Computed values

Nb2Cr2C3 in C2/m, (001) facet | r2SCAN+rVV10 | surface energy 2.41 J/m2
Cu4Sn7S16 in R3m | HSE06 | volume 21.4 Å³/atom
SrCa3La2Sb2O12 in P1 | r²SCAN | depth of the self-trapped electron's level 2.26 eV | electron self-trapping energy 0.80 eV | self-trapping energy of an electron on a metal or metalloid 0.80 eV
ordered Cd0.125Zn0.875S in F-43m | r²SCAN | magnetic moment 0.00 μB/atom
Ca8Ge7MoO24 in P-1 | r2SCANh | volume 10.5 Å³/atom
Ni7Cu3 in R-3m | PBEsol | shear modulus 93 GPa | Young's modulus 242 GPa
In2TeSe2 in I4_1md | r²SCAN | shear modulus 11 GPa | Young's modulus 27 GPa
pentatitanium trisilicide (Ti5Si3) in P6_3/mcm, (0001) facet | r²SCAN | work function 3.18 eV [measured: Ti5Si3 (P63/mcm): work function = 3.71 eV]
K2Sn2S3 in P2_1/c | r2SCAN+rVV10 | formation energy -0.92 eV/atom
Ag2BeSiTe4 in I-4 | r2SCAN+rVV10 | density 5.72 g/cm³ | energy above competing phases 4 meV/atom | cohesive energy 3.29 eV/atom
Ta3O6N in Cm | r2SCAN (on a learned potential's structures, which DFT didn't relax again where its forces were small, with any size correction from that potential's own relaxations) (remark: here with no correction for the supercell's size) | migration barrier for O by vacancies along the easiest path 0.94 eV
YHgCd2 in Cmcm | r²SCAN | formation energy -0.39 eV/atom
TiCu2 in Cmcm, no spin | r²SCAN | formation energy -0.11 eV/atom
Ba4PtTi3O12 in R-3m | PBEsol | volume 13.3 Å³/atom
dihafnium nitride (Hf2N) in P-3m1, neutral nitrogen vacancy | r²SCAN | change of the net moment by a vacancy 0.00 μB
Cs6SBr4 in R-3c | r2SCAN+rVV10 | magnetic moment 0.00 μB/atom
Hf2Zr2C3 in C2/c | r²SCAN | volume 14.6 Å³/atom
MgNiGe2O6 in R3, neutral Ni vacancy, Ni-rich | r2SCAN+U | formation energy 5.49 eV
SrMg2O3 in Immm, beryllium at an interstitial site | the study of a defect (r2SCAN, against HSE06's band edges) | defect's formation energy in mid-gap, under the growth that favours it 0.56 eV | interstitial's formation energy in mid-gap, from its element 0.41 eV
Ca2Sn3O8 in C2/m | HSE06 (remark: or more) | least vertical distance from the electrons' band to the next, near its edge, in HSE06 3 eV
2H-barium cobaltite in P6_3/mmc | r²SCAN | volume 13.0 Å³/atom [measured: BaCoO3 (P-6m2): volume = 13.11 Å³/atom (diffraction)]
HfGa2-type TiAl2 | r²SCAN | bulk modulus 118 GPa
BaSrSiS4 in Pnma | HSE06 | theoretical band gap 4.00 eV
Sr7Al16GeSi16O64 in P1 | PBEsol | density 3.05 g/cm³ | energy above competing phases 23 meV/atom